DFT results

formula  symmetry  system  method  mean atomic volume [Å³/atom]  experimental value
AlAs$_2$In$_2$Sb  Imm2, no. 44  -  PET-OMat-S (machine-learned potential)  29.7  -
SnSe2O6  Pa-3  -  AM05  15.9  -
N$_3$NbTi$_2$  P-3m1, no. 164  ε$_{biax}$ = +2.4% in the (0001) plane  DFT-PBEsol  10.0  -
CdMg$_5$O$_6$  Cm, no. 8  -  DFT-PBE  13.1  -
I$_2$KLiO$_8$  R-3m, no. 166  -  CHGNet 0.3.0 (machine-learned potential)  16.9  -
HfTiO4  I-4m2  at 5 GPa  SevenNet-0 (machine-learned potential)  12.7  -
B$_2$Fe$_3$Ni  Fmm2, no. 42  under uniaxial strain of -2% in the [001] direction  MACE-MPA-0 (machine-learned potential)  8.9  -
Al$_2$MgO$_6$Zr  R32, no. 155  under 1.5 GPa  DFT-PBE  9.6  -
KO$_6$ScSn$_2$  Amm2, no. 38  -  SevenNet-l3i5 (machine-learned potential)  13.7  -
CsCl-type IRb  Pm-3m, no. 221  -  DFT-PBE  45.1  IRb (Fm-3m): volume 49.21 Å³/atom (diffraction)
S$_3$SeTaW  P3m1, no. 156  -  DFT (LDA)  18.2  -
SnGe3  P3m1  +0.5% biaxial strain in the (11-20) plane  vdW-DF-cx  26.9  -
Ag$_2$BaSe$_4$Sn  I222, no. 23  -  DFT-PBE  29.5  volume 27.81 Å³/atom (298 K, diffraction)
AgLi$_2$O$_4$Sb  P-6m2, no. 187  -  DFT-PBEsol  12.8  -
ordered Ta$_{0.5}$Nb$_{0.5}$C  P-6, no. 174  under 7.5 GPa  DFT-PBE  11.9  -
rutile TiO2  P42/mnm  +1% uniaxial strain along [001]  PET-OMAD-S (machine-learned potential)  10.3  unstrained TiO2 (P42/mnm): volume 10.40 Å³/atom (diffraction)